DFT results

HSE06 hybrid DFT run on Li3Rh2IrO6 (C2/m) finished: calculated band gap = 2.96 eV
HSE06 hybrid DFT run on C14H12CuN4O4 (P21/c) finished: calculated band gap = 3.93 eV
HSE06 hybrid DFT run on Ra(OH)Cl (Pnma) finished: calculated band gap = 6.17 eV
r²SCAN+U run on SrFeTi(PO4)3 (R3c) finished: calculated band gap = 2.89 eV
HSE06 hybrid DFT run on Ca3SnCl8 (R-3m) finished: calculated band gap = 4.39 eV
HSE06 hybrid DFT run on Zr3PoCl7 (P1) finished: calculated band gap = 1.17 eV
r²SCAN+rVV10 run on Ba2FeS3 (Pnma) finished: calculated band gap = 0.78 eV
HSE06 hybrid DFT run on RaCaGe (P4/nmm) finished: calculated band gap = 0.48 eV
r2SCAN meta-GGA run on Fe2NiRh (I4/mmm) finished: calculated band gap = 0.00 eV
r²SCAN+rVV10 run on palladium ditelluride (Cmce) finished: calculated band gap = 0.00 eV; vs observed: PdTe2 (P-3m1): band gap 0 eV (a metal, no gap)
HSE06 hybrid DFT run on Eu3BiO7 (P-1) finished: calculated band gap = 2.53 eV
HSE06 hybrid DFT run on Cu5PuBr12 (C2/m) finished: calculated band gap = 0.45 eV
HSE06 hybrid DFT run on MnRhS4 (P21/c) finished: calculated band gap = 0.71 eV
HSE06 hybrid DFT run on K2H2Se (C2/c) finished: calculated band gap = 4.49 eV
r2SCAN meta-GGA run on Ni5ZnGa2 (I4/mmm) finished: calculated band gap = 0.00 eV
HSE06 hybrid DFT run on Cs3CeSc2S6 (C2/m) finished: calculated band gap = 2.51 eV
HSE06 hybrid DFT run on CdSeF6 (R-3) finished: calculated band gap = 4.82 eV
HSE06 hybrid DFT run on Zn2Te2O7 (P1) finished: calculated band gap = 3.17 eV
r2SCAN meta-GGA run on TiRh2Al3 (P4/mmm) finished: calculated band gap = 0.00 eV
r2SCAN meta-GGA run on Sc2Ni7 (P63/mmc) finished: calculated band gap = 0.00 eV
HSE06 hybrid DFT run on Ag2NpI6 (R3) finished: calculated band gap = 1.58 eV
r²SCAN+U+rVV10 run on KCuFeCl5 (C2/c) finished: calculated band gap = 0.33 eV
HSE06 hybrid DFT run on K2NaCdCl5 (Cmc21) finished: calculated band gap = 5.09 eV
HSE06 hybrid DFT run on RbCo2SbCl8 (R-3) finished: calculated band gap = 3.78 eV
HSE06 hybrid DFT run on RbAgOsBr6 (C2) finished: calculated band gap = 1.38 eV
r²SCAN+rVV10 run on Sr2HgAsP (Cmc21) finished: calculated band gap = 0.52 eV
HSE06 hybrid DFT run on ordered RhSb0.25As0.75 (Pm) finished: calculated band gap = 0.00 eV
HSE06 hybrid DFT run on RbLuNiO3 (Cmcm) finished: calculated band gap = 3.46 eV
r²SCAN+rVV10 run on C24H22CuN4O10S2 (P-1) finished: calculated band gap = 1.65 eV
HSE06 hybrid DFT run on C3H6ClN3O4 (Cmc21) finished: calculated band gap = 3.74 eV
HSE06 hybrid DFT run on Cs5AuPoO2 (P4/mmm) finished: calculated band gap = 2.12 eV
r2SCAN meta-GGA run on TaV3Ru6 (P21/m) finished: calculated band gap = 0.00 eV